Calculated properties

1. Fe3Pt [Pm-3n]: r²SCAN largest atomic magnetic moment 3.05 μB, μ_0M_s 2.06 T, magnitude of the spin polarisation of the Fermi-level density of states 50 %, energy by which FM order is favored over the best competing order 183 meV per magnetic atom [experimental value: Fe0.75Pt0.25 (Pm-3m): saturation moment per atom = 2.15 μB; Fe3Pt (Pm-3m): ordered moment = 2.7 μB (for Fe)]
2. PdTiF6 [Fm-3m]: r²SCAN largest atomic magnetic moment 1.46 μB, μ_0M_s 0.00 T, energy by which FM order is favored over the best competing order -17.9 meV per magnetic atom
3. MgCrB4 [P6/mmm]: r²SCAN largest atomic magnetic moment 2.27 μB, μ_0M_s 0.00 T, magnitude of the spin polarisation of the Fermi-level density of states 0.0 %, energy by which FM order is favored over the best competing order -87 meV per magnetic atom
4. Cs3CoI5 [P63mc]: GGA-PBE largest atomic magnetic moment 2.32 μB, μ_0M_s 0.00 T, energy by which FM order is favored over the best competing order 0.0 meV per magnetic atom
5. Sc4Co2Cd2In3 [P2/m]: r²SCAN (remark: the magnetic order is undecided) largest atomic magnetic moment 1.26 μB, μ_0M_s 0.00 T, magnitude of the spin polarisation of the Fermi-level density of states 0.0 %, energy by which FM order is favored over the best competing order 0.0 meV per magnetic atom
6. Mn2Fe2Se5 [Cm]: r²SCAN largest atomic magnetic moment 3.91 μB, μ_0M_s 0.00 T, energy by which FM order is favored over the best competing order -381 meV per magnetic atom
7. KNiP3O9 [R3]: r²SCAN (remark: the magnetic order is undecided) largest atomic magnetic moment 1.71 μB, μ_0M_s 0.11 T, energy by which FM order is favored over the best competing order 0.0 meV per magnetic atom
8. Fe5Si3 [P63/mcm]: GGA-PBE largest atomic magnetic moment 1.81 μB, μ_0M_s 0.98 T, magnitude of the spin polarisation of the Fermi-level density of states 37 %, energy by which FM order is favored over the best competing order 6 meV per magnetic atom [experimental value: ordered moment = 1.05 μB (D8_8 (Mn5Si3 type), for Fe, 0 K, 4d site), saturation magnetisation = 0.75 T]
9. NbMnNi2Sb2 [P-4m2]: r²SCAN largest atomic magnetic moment 4.12 μB, μ_0M_s 0.59 T, magnitude of the spin polarisation of the Fermi-level density of states 1 %, energy by which FM order is favored over the best competing order 30 meV per magnetic atom
10. Gd2O2Se [P-3m1]: r²SCAN largest atomic magnetic moment 6.86 μB, μ_0M_s 0.00 T, energy by which FM order is favored over the best competing order -6 meV per magnetic atom
11. NaOsF6 [R-3]: r2SCAN+rVV10 largest atomic magnetic moment 1.42 μB, μ_0M_s 0.00 T, energy by which FM order is favored over the best competing order -1 meV per magnetic atom
12. Sc3Sn [Pm-3m]: r²SCAN largest atomic magnetic moment 0.65 μB, μ_0M_s 0.34 T, magnitude of the spin polarisation of the Fermi-level density of states 55 %, energy by which FM order is favored over the best competing order 43 meV per magnetic atom
13. Ni2GeSe4 [P-4m2]: r2SCAN+rVV10 (remark: the magnetic order is undecided) largest atomic magnetic moment 0.87 μB, μ_0M_s 0.00 T, magnitude of the spin polarisation of the Fermi-level density of states 0.0 %, energy by which FM order is favored over the best competing order -1 meV per magnetic atom
14. Ce2PtSi3 [P6/mmm]: r²SCAN (remark: the magnetic order is undecided) largest atomic magnetic moment 0.94 μB, μ_0M_s 0.18 T, magnitude of the spin polarisation of the Fermi-level density of states 34 %, energy by which FM order is favored over the best competing order 4 meV per magnetic atom
15. Ba2BiCoO6 [C2]: r2SCAN+U largest atomic magnetic moment 2.87 μB, μ_0M_s 0.00 T, energy by which FM order is favored over the best competing order -25 meV per magnetic atom
16. Mn5Ge3N [P63/mcm]: r²SCAN largest atomic magnetic moment 3.32 μB, μ_0M_s 0.35 T, magnitude of the spin polarisation of the Fermi-level density of states 2 %, energy by which FM order is favored over the best competing order -44.3 meV per magnetic atom